Formula & Space group & Case & Method & Result & measured \\
\hline
SrMg2Au2Sn2 & R-3m & - & PET-MAD-S 1.6 (machine-learned potential) & C44 21.73 GPa; Hill-averaged Poisson ratio 0.292; longitudinal wave velocity of the polycrystalline aggregate 3.353 km/s; transverse wave speed cT in a polycrystalline solid 1.818 km/s; Debye temperature (elastic) 209.9 K & - \\
CoAsO4 & C2/m & - & rev-vdW-DF2 & average volume per atom 10.5 Å^3/atom & - \\
cubic K2SnCl6 & Fm-3m & -2% biaxial strain in the (001) plane & DFT-PBEsol & average volume per atom 26.6 Å^3/atom & unstrained K2SnCl6 (Fm-3m): volume = 27.45 Å³/atom (diffraction) \\
C31H27NO & P1 & +1.2% biaxial strain in the (100) plane & HSE06+D3(BJ) & calculated smallest direct gap 2.738 eV & - \\